| Formula | Space group | System | Theory | Remark | Result | observed |
|---|---|---|---|---|---|---|
| Ti2Pt2GeSi | R3m, No. 160 | -1% biaxial strain parallel to (11-20) | GLLB-SC | doubtful: the pseudopotential, basis or grid may have caused an error | electron effective mass 0.54 m_e | - |
| TiBr4 | C2/c | +2.4% biaxial strain in the (001) plane, other dimensions held | r2SCAN+D3(BJ) | - | mean distance to the closest neighbouring atom 2.416 angstrom; minimum first-shell coordination distance d_min of Ti 2.346 angstrom; maximum first-shell bond length around titanium 2.738 angstrom | - |
| W2Mo3 | C2/m | - | DFT-r2SCAN | - | a 13.04 angstrom; lattice parameter b 4.469 angstrom; c-axis lattice parameter 2.742 angstrom; volumetric mass density 13.77 g/cm3; mean distance to the closest neighbouring atom 2.736 angstrom; angle between the a and c axes of the conventional cell 98.00 degrees | - |
| CuInPI | I212121 | +1.5% shear strain between [010] and [001] | DFT-PBE | - | mean distance to the closest neighbouring atom 2.463 angstrom; minimum first-shell coordination distance d_min of I 2.828 angstrom; maximum first-shell bond length around iodine 3.060 angstrom | - |
| orthorhombic perovskite RbNbO3 | - | - | DFT-PBEsol | - | volume 13 Å^3/atom | volume = 13.63 Å³/atom (300 K, diffraction) |
| Ba3ZrTi2O9 | P4mm, No. 99 | uniaxially strained by +3% along [100] | rigid-ion Morse (force field) | doubtful | volume 14 Å^3/atom | - |
| PtAgCuAl | Pmmm, No. 47 | uniaxially strained by +0.5% along [010] | optB88-vdW | - | mean density of states in a window of roughly ±0.2 eV centred on E_F 0.369 states/eV per atom; mean magnitude of the group velocity on the Fermi surface 7.368 10⁵ m/s; E_strain 0.042 meV/atom; uniaxial normal stress (compression negative) 0.260 GPa | - |
| ZB InP | - | - | PW91 | - | B_0 61 GPa | bulk modulus = 71 GPa (from measured elastic constants) |
| LiTlCl3 | Fm-3m, No. 225 | - | DFT-PBEsol | without LO-TO splitting | highest-frequency Γ mode without LO–TO splitting 233 cm^-1 | - |
| Cu4SnAs | P4mm, No. 99 | - | MACE-MPA-0 (machine-learned potential) | - | elastic modulus C44 15.92 GPa | - |
| ScIn3O6 | R3, No. 146 | - | LAK | doubtful: it includes the strain energy of another functional's geometry | enthalpy of formation -2.4 eV/atom | - |
| Ca2RuNbO6 | P4/mmm, No. 123 | lattice fixed to that of Sr2RuNbO6 | DFT-PBE | - | mean distance to the closest neighbouring atom 2.126 angstrom; average nearest-neighbor distance at the 12-coordinate Ca site 2.851 angstrom | - |